Formula	Space group	Theory	Remark	Theoretical band-gap energy [eV]	measured
copper(I) bromide	P63/mmc	DFT-r2SCAN	-	0.83	CuBr (γ, cubic, F-43m): band gap 3.08 eV (direct, at low temperature)
C24H16O4	C2	DFT-HSE06	-	3.70	-
Br1 Dy1 O4 W1	P-1	DFT-HSE06	4f levels left out	3.70	-
epsilon-titanium hydride	I4/mmm	DFT-r2SCAN	-	0.00	TiH2 (Fm-3m): band gap 0 eV (metallic, no gap)
Na2LiGaP2	Cmce	DFT-r2SCAN	-	1.91	-
Al1 Co1 Fe1 Ge1	P4mm	DFT-HSE06	-	0.00	-
C20H16Cd2N10O16	P-1	r2SCAN+rVV10	-	2.28	-
O6 Pa1 U2	Immm	DFT-HSE06	-	0.00	-
Cl8 Mn1 Pb2 Sn1	P2/m	DFT-HSE06	-	3.68	-
Ag3 Cl8 Na2	C2/m	DFT-HSE06	-	0.22	-
Pd2 Pt4 Sb1	P1	DFT-r2SCAN	-	0.00	-
Al1 Fe1 Ir1 O6	P-31c	DFT-HSE06	-	1.04	-
SrMn2S4	Fdd2	DFT-HSE06	-	1.03	-
Ag2 Cl6 Cs2 Mn1	C2/m	DFT-HSE06	-	3.56	-
Br6 Na2 Pb1 V1	R3	DFT-HSE06	-	3.39	-
As2 Cu13	P-1	DFT-r2SCAN	-	0.00	-
As1 Te3 Zr3	P21/m	DFT-HSE06	-	0.00	-
Ba2 Pd1 Sn2	C2/m	DFT-r2SCAN	-	0.00	-
Au9 Ca2 Mg1 Zn2	C222	DFT-r2SCAN	-	0.00	-
Ag2 Hf1 In2 Pd2 Zr1	P-4m2	DFT-r2SCAN	-	0.00	-
CsTl2AtF2	P21/m	r2SCAN+rVV10	-	2.87	-
Ir1 Mn1 O8 Rh2	Cmmm	DFT-HSE06	-	0.00	-
CsNaMoO4·2H2O	P212121	DFT-r2SCAN	-	5.11	-
rubidium tetrafluoroaluminate	I4/mcm	DFT-HSE06	-	9.39	-